Computed values

formula & symmetry & case & theory & remark & result \\
\hline
La-Pd-Hg compound LaPd$_{5}$Hg$_{2}$ & I4/mmm & - & DFT-r2SCAN & - & volume 18.2 Å³/atom \\
tin chloride (SnCl$_{2}$) & P$\bar{3}$m1 & (10$\bar{1}$3) face & r2SCAN+rVV10 & perhaps lowered by a distortion & surface energy 0.07 J/m2 \\
Cs3Sc7Zr3S15 & Cm & (001) surface & DFT-r2SCAN & may be polar & surface energy 0.32 J/m2 \\
copper cobalt telluride (CuCoTe$_{2}$) & P$\bar{3}$m1 & - & r2SCAN+rVV10 & - & net moment 0.00 μB/atom \\
In$_{3}$Al$_{3}$SiS$_{8}$ & C2 & - & r2SCAN+rVV10 & - & net moment 0.00 μB/atom \\
rubidium hafnium tungsten nitride (RbHf$_{2}$W$_{3}$N$_{6}$) & P$\bar{6}$m2 & - & DFT-r2SCAN & - & energy of formation -0.70 eV/atom \\
PbZn6In8Se20 & I-4 & - & DFT-r2SCAN & - & shear modulus 19 GPa; Young's modulus 48 GPa \\
TaVC2 & R-3m & - & DFT-PBEsol & - & bulk modulus 328 GPa \\
niobium vanadium oxide (Nb$_{5}$V$_{7}$O$_{30}$) & P2 & - & DD-r2SCANH with spin-orbit coupling & - & calculated band gap 3.57 eV \\
LaI2Cl & Cmcm & (010) surface & r2SCAN+rVV10 & - & surface energy 0.08 J/m2 \\
cadmium cobalt oxide (CdCoO$_{3}$) & Pnma & (102) face & DFT-r2SCAN & perhaps lowered by a distortion & surface energy 0.84 J/m2 \\
Ba$_{2}$LuSi$_{2}$O$_{6}$F$_{3}$ & P4/mmm & - & an estimate of Ce³⁺'s light (PBEsol ΔSCF and a learned potential's force constants) & - & estimated Stokes shift of Ce³⁺ 0.06 eV; estimated width of each of Ce³⁺'s two emission bands at 300 K 100 meV \\
β-AgI (11$\bar{2}$0) & - & - & HSE06, as a correction to r2SCAN+rVV10 & - & ionisation energy by HSE06 at the most stable face 6.36 eV; electron affinity by HSE06 3.83 eV \\
lead titanium oxide (PbTiO$_{4}$) & Cmmm & - & DFT-HSE06 & - & calculated band gap 2.36 eV \\
calcium aluminum germanide (Ca$_{3}$AlGe$_{2}$) & Pnma & (103) face & DFT-r2SCAN & - & surface energy 0.77 J/m2 \\
Ba$_{4}$Mn$_{3}$Po(PO$_{4}$)$_{8}$ & P$\bar{1}$ & - & r2SCAN+U & - & volume 13.7 Å³/atom \\